{"compound": "PdCoO2 delafossite", "method": "GGA-PBEsol", "density of states within about 0.2 eV of the Fermi level [states/eV per atom]": 0.163, "mean Fermi velocity [10⁵ m/s]": 5.265, "Drude plasma energy (mean over directions) [eV]": 3.570, "Drude plasma energy (in the basal plane) [eV]": 4.366, "resistivity times mean free path, ρλ (mean over directions) [10⁻¹⁶ Ω m²]": 22.59, "resistivity times mean free path, ρλ (in the basal plane) [10⁻¹⁶ Ω m²]": 15.12, "experimental value": "plasma energy 0.285 eV (along c, at room temperature, from a fit to reflectance spectra, on a single crystal), plasma energy 4.09 eV (single crystal, in the basal plane, Drude fit to the optical conductivity)"}
{"compound": "Mo3Rh2Pt", "space_group": "No. 187", "method": "GGA-PBEsol", "lowest optical phonon at the zone centre (negative if imaginary) [cm⁻¹]": 71.24}
{"compound": "ordered Hf1.5ZrTi0.5Sn", "space_group": "No. 69", "method": "r²SCAN", "volume [Å³/atom]": 21.2}
{"compound": "AuAsTe4", "space_group": "C2/m", "system": "at 4.5 GPa", "method": "r²SCAN", "longest distance from Te to its first shell of neighbours [Å]": 3.202, "change in volume [%]": -5.824}